Simulation summary

Calculations on rock-salt GeSe in Fm-3m with PBEsol yield a volume of 21.5 Å³ per atom. In the lab, GeSe (Pnma) shows a volume of 22.57 Å³/atom (diffraction).
Calculations on TiSiO₄ in F4̄3m with r2SCAN yield a volume of 20.5 Å³ per atom.
Calculations on Sc₂PbSnO₆ in R3̄ with rSCAN yield a volume of 14.1 Å³ per atom.
With r2SCAN, we obtain for LaZn2 in P6/mmm a volume of 22.8 Å³ per atom. Experimentally, LaZn2 (Imma) has a volume of 23.00 Å³/atom (diffraction).
Calculations on PbCaTi₂O₆ in P4/mmm (external pressure of 3 GPa) with PBE yield a volume of 11.9 Å³ per atom.
With LDA, we obtain for SnPb₃Te₄ in Pm3̄m a volume of 31.6 Å³ per atom.
Calculations on CdZnO₂ in R3m with PBEsol yield a volume of 13.9 Å³ per atom.
With r2SCAN, we obtain for ZnCdGeSiO₆ in R3 a volume of 10.2 Å³ per atom.